Computed values

In experiments on Mg2Ge (Fm-3m), a = 6.38 Å (300 K).
Q: What does PBE give for antifluorite dimagnesium germanide (No. 225)?
A: The lattice parameter a is 6.420 Å.

Q: What does HSE06+D3 give for KCu<sub>4</sub>AsS<sub>4</sub> (No. 4)?
A: The lattice parameter a is 6.455 Å, the cell parameter along the b axis is 6.279 Å, the lattice constant c is 9.365 Å and the ∠(a, c) is 102.73 °.

When TiS2 (P-3m1) is measured, a = 3.41, c = 5.702 Å (298 K, powder X-ray diffraction).
Q: What does HSEsol give for 1T-titanium disulphide?
A: The lattice parameter a is 3.376 Å and the lattice constant c is 5.830 Å.

Experimentally, BaTm2ZnO5 (Pnma) has a = 12.258, b = 5.684, c = 7.01 Å (diffraction, on the paper's own axes).
Q: What does r2SCAN+D3 give for BaTm<sub>2</sub>ZnO<sub>5</sub> (No. 62)?
A: The lattice parameter a is 12.130 Å, the cell parameter along the b axis is 5.624 Å and the lattice constant c is 6.940 Å.

As measured, GaMo4S8 (F-43m) has a = 9.73 Å (single crystal, X-ray diffraction).
Task: estimate the B3LYP result for cubic GaMo<sub>4</sub>S<sub>8</sub>.
Answer: lattice parameter a 9.923 Å

In the lab, Sb2Te2Se (R-3m) shows a = 4.188, c = 29.937 Å (302 K, diffraction).
Q: What does r²SCAN give for tetradymite-type Sb<sub>2</sub>Te<sub>2</sub>Se?
A: The lattice parameter a is 4.220 Å and the lattice constant c is 31.446 Å.

When ZnGa2O4 (Fd-3m) is measured, a = 8.334 Å (spinel, single crystal, 298 K).
Q: What does PBE+D3 give for spinel ZnGa2O4 (Fd-3m)?
A: The lattice parameter a is 8.395 Å.

As measured, InTaO4 (P2/c) has a = 4.832 Å (powder XRD, on the paper's own axes).
Task: estimate the revTPSS result for wolframite indium orthotantalate.
Answer: lattice parameter a 4.866 Å, cell parameter along the b axis 5.817 Å, lattice constant c 5.178 Å and ∠(a, c) 91.34 °

Experiment gives Cs2CdGe3S8 (P212121) a = 7.419, b = 12.51, c = 17.084 Å (293 K, diffraction, on the paper's own axes).
Task: estimate the r2SCANh result for Cs<sub>2</sub>CdGe<sub>3</sub>S<sub>8</sub> (No. 19).
Answer: lattice parameter a 7.487 Å, cell parameter along the b axis 13.032 Å and lattice constant c 17.179 Å

Experiment gives NdFeO3 (Pnma) a = 5.579 Å (polycrystal, 295 K, powder XRD, on the paper's own axes).
Q: What does BLYP give for NdFeO3 (Pnma)?
A: The lattice parameter a is 5.787 Å, the cell parameter along the b axis is 7.872 Å and the lattice constant c is 5.519 Å.

Measurements on MgTe (P63mc) find a = 4.529, c = 7.345 Å (wurtzite).
Q: What does PBE0 give for wurtzite magnesium telluride (No. 186)?
A: The lattice parameter a is 4.583 Å and the lattice constant c is 7.430 Å.

Measurements on Os2Si3 (Pbcn) find a = 11.094, b = 8.927, c = 5.551 Å (diffraction, on the paper's own axes).
Task: estimate the revTPSS result for Os2Si3 (Pbcn).
Answer: lattice parameter a 11.098 Å, cell parameter along the b axis 8.970 Å and lattice constant c 5.562 Å